Fe₂PtNi (P4/mmm); PBE; density of states N(E) averaged over approximately E_F ± 0.2 eV: 0.645 states/eV per atom; average Fermi velocity: 4.221 10⁵ m/s; spin polarization around the Fermi energy: -27.41 %; maximum spin magnetic moment on a single atom: 2.760 μ_B
Ni₂GaSb (Pmn2₁), under biaxial strain of +3.6% in the (001) plane; PBE; average volume per atom: 15.8 Å³/atom
InGaN₂ (P3m1); LDA; E_f: -0.43 eV/atom
Fe₄Co₃Pt (P4/mmm); PBE; average volume per atom: 12.2 Å³/atom
CoPdPt₂Ge₂Si₂ (I4mm); PW91; density of states N(E) averaged over approximately E_F ± 0.2 eV: 0.211 states/eV per atom
KSrCO₃F (P-6m2), under uniaxial strain of +1.5% in the [0001] direction, other dimensions fixed; r2SCAN (remark: doubtful); hole conductivity effective mass (directional harmonic mean): 1.986 m0
α-Zr; PBE; crystallographic density D_x: 6.511 g/cm^3; lattice parameter a: 3.223 Å; c lattice constant: 5.174 Å [experiment: density 6570 kg/m³ (300 K), a = 3.23, c = 5.14 Å (α)]
Ga₅AlN₆ (P3m1), under biaxial strain of -1.2% in the (10-10) plane; SevenNet-0 (machine-learned potential); average volume per atom: 11.4 Å³/atom
rutile MnF2 (P42/mnm); PBEsol (remark: not the ground state); average volume per atom: 13.0 Å³/atom [experiment: volume 13.10 Å³/atom (diffraction)]
SnGeO4 (R-3m); r2SCAN; crystallographic density D_x: 2.878 g/cm^3; average nearest-neighbour interatomic distance: 1.768 Å; lattice parameter a: 5.929 Å; c lattice constant: 29.03 Å; ⟨d_NN⟩ (Ge site, 4-fold coordination): 1.721 Å
MoSSe (P-6m2), +2% biaxial strain in the (0001) plane; vdW-DF-C09; average electron effective mass: 0.60 m0
SrI2 (Fm-3m), +3% biaxial strain in the (001) plane; r2SCAN (remark: doubtful); average electron effective mass: 0.54 m0
Ba₂AlTaO₆ (P4/mmm), under biaxial strain of -1% in the (001) plane; PBEsol; lattice parameter a: 3.962 Å; c lattice constant: 8.089 Å; crystallographic density D_x: 7.568 g/cm^3; average nearest-neighbour interatomic distance: 2.124 Å; shortest Al–neighbor distance in the first coordination shell: 1.981 Å; maximum first-shell bond length around aluminum: 2.062 Å
spinel Zr₃N₄; HSE06@PBE; calculated band gap E_g: 1.76 eV [experiment: Zr3N4 (phase not stated): band gap 2.2 eV (approximate value)]
Ta₂MoN₃ (P-6m2); PBEsol; density of states N(E) averaged over approximately E_F ± 0.2 eV: 0.385 states/eV per atom; polycrystalline shear modulus in the Voigt-Reuss-Hill approximation: 206.1 GPa; E_Hill: 520.3 GPa; elastic stiffness coefficient c11: 643.3 GPa; elastic stiffness coefficient c12: 184.9 GPa; elastic stiffness coefficient c13: 220.3 GPa
InHgB₂C₂ (P-3m1); r2SCAN+rVV10; density of states N(E) averaged over approximately E_F ± 0.2 eV: 0.279 states/eV per atom